DFT results

Formula; Space group; Case; experimental value; Theory; Calculated E_gap [eV]
Zr₃ScCd₄; #107; using the Zr₃ScAu₄ cell parameters; -; HISS+SOC; 0.00
Hf2TiGeO8; C222; on the lattice of Hf2SnGeO8; -; HSE06; 4.36
ZrHfNbN₃; #156; biaxially strained by -0.75% in the (0001) plane; -; HSE06; 0.00
Hf₂PtS₄Se₂; #156; -; -; LDA; 0.17
YPdZnGa2; I-4m2; -; -; PBEsol; 0.00
chalcopyrite silver aluminum selenide; #122; -; band gap = 2.55 eV; LDA; 1.00
YAlGe; #187; -; -; LDA; 0.00
MnPd2In; Fm-3m; +1.5% biaxial strain in the (001) plane; -; WC; 0.00
TiRhAg₂; #139; -; -; PBEsol+DMFT; 0.00
Pd₉InSb₂; #164; shear strain of +4.5% between the [0001] and [11̄00] directions; -; r²SCAN+SOC; 0.00
Zr₃TiS₈; #166; -; -; r²SCAN+D3(BJ); 0.75
Zr₂FeRh; #123; -; -; HSE06; 0.00